SrMn2As2 (space group P-3m1)
functional: DFT (PBEsol)
remark: not the ground state
density of states within about 0.4 eV of the Fermi level: 0.788 states/eV per atom
spin polarisation near the Fermi level: -7.78 %
largest spin moment on one atom: 2.388 μB
observed: SrMn2As2 (trigonal CaAl2Si2-type, P-3m1): ordered moment = 3.6 μB (for Mn, neutron diffraction)

AlCuTa₂ (space group Pmmm, #47), neutral oxygen interstitial (Oᵢ), 32-atom simulation cell, with respect to the elemental phases
functional: DFT (PBE)
remark: doubtful: it includes the strain energy of another functional's geometry
defect formation energy: -1.58 eV

ZrWSi₂ (space group Pmc2₁, #26)
functional: SevenNet-0 (machine-learned potential)
volume: 16.1 Å³/atom

Sn₂CuAuNi₄ (space group R3̄m, #166), neutral nickel on the tin site (NiSn), 32-atom supercell
functional: DFT (LDA)
density of states within about 0.4 eV of the Fermi level: 0.685 states/eV per atom

GeSi₂N₄ (space group P2₁/m, #11), indium-for-germanium substitution (InGe), sublattice concentration 1/4
functional: PBEsol+D3(BJ)
remark: doubtful: the moment doesn't fit the electron count, so bands are partly filled on this k-mesh
calculated widest gap near the Fermi level: 3.195 eV
calculated gap between filled and empty levels: 0.000 eV

GaIn₃N₄ (space group Cm, #8)
functional: MACE-MPA-0 (machine-learned potential)
volume: 14.9 Å³/atom

MoWTe₄ (space group Cm, #8), sheet, N = 2 layers
functional: BLYP
remark: doubtful
ionization energy: 4.44 eV

Te (space group P3₁21, #152), bismuth on a lattice site (BiTe), sublattice concentration 1/27
functional: PBEsol+D3(BJ)
remark: doubtful: it includes the strain energy of another functional's geometry
substitution energy: -0.40 eV

(112̄0) Al₂Ga₃P₂As₃ surface (space group R3m, #160), slab thickness = 6.0 Å
functional: DFT (PBE)
electron affinity: 4.86 eV

Ti2FeCoO6 (space group R3)
functional: rSCAN
remark: doubtful: it includes the strain energy of another functional's geometry
energy of formation: -2.55 eV/atom

Pd₄SrBaAs₄ (space group C2/m, #12), silicon-for-arsenic substitution (SiAs) (site 1 of 2), sublattice concentration 1/12
functional: DFT (PBE)
density of states within about 0.4 eV of the Fermi level: 0.466 states/eV per atom

MgAg2 (space group Fd-3m)
functional: DFT (PBE)
remark: doubtful: it includes the strain energy of another functional's geometry
energy of formation: -0.05 eV/atom

(010) Al₂GaInSb₄ surface (space group Cm, #8), slab thickness = 11.0 Å
functional: MACE-MPA-0 (machine-learned potential)
surface energy: 0.47 J/m2

GeSi₅ (space group P3m1, #156), neutral vacant silicon site (VSi) (site 3 of 10), 48-atom supercell
functional: revPBE
calculated widest gap near the Fermi level: 0.295 eV
calculated gap between filled and empty levels: 0.295 eV

(100) Ga₉Ta₂Zr surface (space group C2/m, #12), slab thickness = 13.8 Å
functional: DFT (PBEsol)
surface energy: 1.44 J/m2

AlGa₂P₂As (space group P3m1, #156)
functional: DFT (PBEsol)
lattice constant a: 3.904 Å
lattice constant c: 9.557 Å